| crystal | symmetry | case | method | remark | result | lab value |
|---|---|---|---|---|---|---|
| Al4SiO8 | C2/m | (001) surface, 7.4 Å film | RPBE | - | CBM depth below vacuum 3.87 eV | - |
| AlBN2 | R3m | (11-20) surface, 5.7 Å film | DFT-PBEsol | - | CBM depth below vacuum 2.71 eV | - |
| IrPd2 | Cmmm | - | DFT-PBE | - | V/N 15.0 Å^3/atom | - |
| stishovite (silica) | P4_2/mnm | (001) surface, 4.0 Å film | HSE06@PBE | - | computed electronic band gap 3.94 eV | bulk SiO2 (P42/mnm): optical gap 8.75 eV (single crystal, 290 K, optical absorption threshold) |
| W4Ge3Si5 | Pm | neutral Si-on-W antisite (site 1 of 4), 24-atom cell | DFT-PBEsol | - | average displacement of first-nearest-neighbor atoms away from the defect site 0.017 Å; maximum host-atom displacement 0.214 Å | - |
| CsTlClBr | P4mm | - | PET-OMAD-S (machine-learned potential) | - | VRH shear modulus G 4.32 GPa; aggregate Young's modulus Y (VRH) 11.60 GPa; elastic constant C11 21.98 GPa; elastic constant C12 16.14 GPa; elastic constant C13 4.25 GPa; elastic constant C33 20.54 GPa | - |
| Sb2SeTe2 | R3m | free-standing 2D crystal, 1 layer | DFT (LDA) | - | computed electronic band gap 0.84 eV | bulk Sb2SeTe2 (R-3m): band gap 0.34 eV (296 K, optical transmission) |
| aluminum tantalate | I4_1md | - | DFT-PBEsol | doubtful | effective mass of electrons 1.15 m₀ | - |
| SrGa2H2 | P-3m1 | - | PBE+rVV10L | - | DOS near EF (about ±0.2 eV) 0.052 states/eV per atom | - |
| CoNi3B2 | Fmm2 | (110) surface, 7.3 Å film | DFT-PBE | - | computed electronic band gap 0.00 eV | - |
| TiTaO4 | Pmma | - | PET-OMat-S (machine-learned potential) | doubtful: it relaxed to a cell whose proportions differ from the given one's by over 8% | bulk elastic modulus 94 GPa | - |
| SiGeN2O | P2_1 | F-for-O substitution, 25% F | DFT-PBEsol | - | a-axis length 5.560 Å; lattice constant b 4.981 Å; cell length c 5.522 Å; average distance from the dopant site to its 2 nearest neighbors 2.069 Å; relative change in volume per atom 4.051 % | - |
| sederholmite (nickel selenide) | - | (10-10) surface, 9.4 Å film | PW91 | - | DOS near EF (about ±0.2 eV) 0.769 states/eV per atom | - |
| YBiV2O8 | I-4m2 | - | DFT-PBEsol | - | theoretical density 5.329 g/cc; average distance from each atom to its closest neighbor 1.818 Å; a-axis length 7.209 Å; cell length c 6.328 Å; mean interatomic distance between bismuth and its 8 nearest neighbouring atoms 2.421 Å; mean interatomic distance between yttrium and its 8 nearest neighbouring atoms 2.370 Å | - |
| CuPt-ordered In0.5Al0.5P | - | (11-20) surface, 4.0 Å film | DFT (LDA) | doubtful: it includes the strain energy of another functional's geometry | surface formation energy 0.74 J/m^2 | - |
| ordered SnS0.5Se1.5 | P2_1/m | - | PBEsol+D3(BJ) | doubtful: it includes the strain energy of another functional's geometry | formation energy per atom -0.41 eV atom⁻¹ | - |
| SnPbGe6Te8 | Cm | - | DFT (r2SCAN) | - | hole effective mass (harmonic mean over directions) 0.218 m₀; mixing enthalpy with respect to Cm SnGe3Te4 and Cm PbGe3Te4 0.390 meV per atom | - |
| W2MoS5Te | Cm | neutral S vacancy (site 1 of 5), 27-atom cell, from the pure elements | PET-OMat-S+D3(BJ) (machine-learned potential) | - | formation enthalpy 3.34 eV | - |
| Ti2CSn MAX phase | - | (11-20) surface, 6.3 Å film | DFT-PBE | - | average distance from each atom to its closest neighbor 2.255 Å; separation of the film's two opposite outermost atomic planes 4.917 Å; shortest nearest-neighbor distance 2.005 Å | - |
| TiGaCl6 | R3 | - | DFT-PBEsol | doubtful: it includes the strain energy of another functional's geometry | formation energy per atom -1.42 eV atom⁻¹ | - |
| ordered Sc0.8In0.2N | R-3m | - | DFT-PBEsol | - | static k value 50.4 | - |
| Sn3CSi8 | Cm | - | DFT-PBE | - | effective mass of electrons 0.28 m₀ | - |
| MgPbO2 | P4mm | - | rev-vdW-DF2 | - | a-axis length 3.996 Å; cell length c 13.50 Å | - |
| WIrO4 | P2_1/c | - | DFT-PBEsol | - | mean interatomic distance between tungsten and its 6 nearest neighbouring atoms 1.966 Å | - |